DFT results

According to DFT-r2SCAN, PtAgC [P3m1] has a magnetization M of 0.00 μB/atom. At the r2SCAN+rVV10 level, Y2Mn2Te5 [P63/mmc] shows a density ρ of 5.23 g/cm^3, an energy relative to competing phases of 53 meV atom⁻¹ and an E_coh of 4.26 eV atom⁻¹. At the DFT-r2SCAN level, InWO [P-3] shows an energy relative to competing phases of 78 meV atom⁻¹, an E_coh of 5.38 eV atom⁻¹ and a DOS(EF) of 0.31 per eV per atom. According to DFT-r2SCAN, CaF2 [Pn-3m] has a ΔHf of -3.87 eV atom⁻¹. Experiment gives CaF2 (Fm-3m) a formation enthalpy of -290 kcal/mol, or -4.19 eV/atom (298 K). According to DFT-r2SCAN, Sc7Si3 [I4/mcm] has an atomic volume of 21.1 Å^3/atom. According to r2SCANh, Ca2RuH6 [Fm-3m] has a ΔHf of -0.76 eV atom⁻¹. At the the learned potential PET-OMATPES, at its own relaxed structure and not DFT's level, Ca2NiSn [P63/mmc] shows a MLIP-relaxed volume of 24.88 Å^3/atom, a MLIP formation energy (MLIP-relaxed structures) of -0.316 eV atom⁻¹ and an energy relative to competing phases from a machine-learning potential at its own optimized geometries of 252 meV atom⁻¹. At the a learned potential, on a structure that the potential relaxed and DFT didn't level, Mg2HBO4 [P21] shows a volume after relaxation with a machine-learning interatomic potential instead of DFT of 12.47 Å^3/atom, an energy of formation ΔEf from a machine-learned interatomic potential at the geometry optimized with that potential rather than DFT of -2.632 eV atom⁻¹ and a ΔE_MLIP vs. competing phases (MLIP-relaxed, not DFT-relaxed) of 65 meV atom⁻¹. At the DFT-r2SCAN level, Ru2TeO6 [P42/mnm] shows a ΔHf of -1.06 eV atom⁻¹. According to r2SCAN+rVV10, Si3PCl [Pmn21] has an atomic volume of 22.0 Å^3/atom. At the DFT-r2SCAN level, Cr2ZnGe [I4/mmm] shows a largest local moment of 3.05 μ_B, a saturation magnetic polarisation Js of 0.00 T and a magnitude of the spin polarisation P at the Fermi energy of 0.00 %. At the r2SCAN+rVV10 level, Li3GaBi2 [Ibam] shows a bulk modulus B of 28 GPa. According to DFT-r2SCAN, Lu5ZrMnCo9Si2 [P3m1] has a largest local moment of 2.75 μ_B, a saturation magnetic polarisation Js of 0.42 T, a magnitude of the spin polarisation P at the Fermi energy of 0.00 % and an energy gain of the FM state over the most stable alternative spin configuration of 9 meV per magnetic atom. According to DFT-HSE06, Rb10MnGa3Al6O20(OH)4 [P1] has a computed energy band gap of 1.52 eV. According to r2SCAN+rVV10, the (100) surface of RhBi2 [P21/c] has an E_surf of 0.96 J/m². According to r2SCAN+DMFT at 600 K, Bi2Ru2O7 pyrochlore (double counting: following, bands: r2scan, kelvin: 600) has a magnetic-ion contribution to the states at the poorer edge of the DMFT gap (0 if there is no gap or a wide band sets it) of 0.00 % and a quasiparticle residue from DMFT of 0.52. According to DFT-r2SCAN, K3Na2Hf3Ti4Te14 [P-3m1] (remark: the magnetic order is undecided) has a magnetization M of 0.00 μB/atom. At the DFT-r2SCAN level, the (001) surface of Ta3BC2 [Pmmn] shows a work function φ of 3.35 eV. At the r2SCAN+rVV10 level, NiFeAl2S5 [P2/m] shows a density ρ of 3.61 g/cm^3, an energy relative to competing phases of 28 meV atom⁻¹ and an E_coh of 4.54 eV atom⁻¹. At the r2SCAN+rVV10 level, LiSrCuGeSe4 [I-4] shows a ΔHf of -1.04 eV atom⁻¹. At the DFT-PBEsol level, TiCoPd2 [P4mm] shows a density ρ of 9.92 g/cm^3, an energy relative to competing phases of 21 meV atom⁻¹ and a DOS(EF) of 0.45 per eV per atom. According to DFT-PBEsol, Cr2AlC MAX phase has a logarithmic average phonon frequency ω_log of 35.8 meV and a λ⟨ω²⟩ of 416 meV². According to DFT-r2SCAN, GeIr2O5 [P21/c] has a ΔHf of -1.12 eV atom⁻¹. According to r2SCAN+rVV10, Y2CoSe4 [Fd-3m] has an atomic volume of 26.3 Å^3/atom. At the r2SCAN+U+rVV10 level, CrSn2O6 [Pmn21] (remark: the magnetic order is undecided) shows a largest local moment of 2.01 μ_B, a saturation magnetic polarisation Js of 0.23 T, a magnitude of the spin polarisation P at the Fermi energy of 100 % and an energy gain of the FM state over the most stable alternative spin configuration of 0.0 meV per magnetic atom. According to DFT-HSE06, BaBi2O6 [P-31m] has a computed minimum direct band gap of 2.85 eV. Experimentally, it has a band gap of 2.6 eV (powder, 295 K, diffuse reflectance). According to DFT-r2SCAN, CrIrPt2 [P4/mmm] has a ΔHf of -0.24 eV atom⁻¹. At the DFT-r2SCAN level, Ca2YFe6As6 [I4/mmm] shows an atomic volume of 18.1 Å^3/atom. At the r2SCAN+rVV10 level, NdAlBi2 [P3] shows a density ρ of 8.12 g/cm^3, an energy relative to competing phases of 54 meV atom⁻¹ and a DOS(EF) of 0.27 per eV per atom. At the DFT-HSE06 level, Sr2YFe3O8 [P4/mmm] shows a computed energy band gap of 2.34 eV. At the DFT-r2SCAN level, SrFe5Ni4Si4 [I4/mcm] shows a ΔHf of -0.32 eV atom⁻¹. According to DFT-r2SCAN, TiAlSi2C3N [P3m1] has an atomic volume of 10.5 Å^3/atom.